DFT results

When PdSe4S2Br2 (P-1, No. 2) is calculated with r2SCAN+rVV10, the electric field gradient Vzz at S is -27.1 ×10²¹ V/m², the asymmetry parameter of the electric field gradient at S is 0.43, the unsigned quadrupole coupling constant (QCC) of S is 45.4 MHz, the highest-frequency S NQR line is 23.4 MHz, the electric field gradient Vzz at Br is 37.9 ×10²¹ V/m² and the asymmetry parameter of the electric field gradient at Br is 0.06.
When CsTiPo2 (C2/c, No. 15) is calculated with r2SCAN+rVV10, the electron effective mass along [001] is 0.54 m_0.
When Cu3Ag2Au2 (C2/m, No. 12) is calculated with DFT (r2SCAN), the real dielectric function ε1(633 nm) is -11 and the imaginary relative permittivity (2nk) at 633 nm is 5.6.
We ran DFT (r2SCAN) on Nb4RhPt3 (C2/m) and found that its V/N is 16.0 Å^3/atom.
We ran r2SCAN+rVV10 on Na2BiNpSe4 (P2/m, No. 10) and found that its average partial charge on sodium by Bader partitioning is 0.86 e, its average partial charge on bismuth by Bader partitioning is 1.19 e, its average partial charge on neptunium by Bader partitioning is 1.79 e and its average partial charge on selenium by Bader partitioning is -1.17 e.
When LaSc5Ru4 (P4/mmm) is calculated with DFT (r2SCAN), the formation energy from the elements is -0.48 eV per atom.
We ran DFT (r2SCAN) on Ni4Sb3Te5 (R3, No. 146) and found that its stiffness coefficient c15 is -0.8 GPa.
When Ba2ZnAs2 (P21/c, No. 14) is calculated with r2SCAN+rVV10, the V/N is 31.9 Å^3/atom. In the lab, Ba2ZnAs2 (Ibam) shows a volume of 30.14 Å³/atom (200 K, diffraction).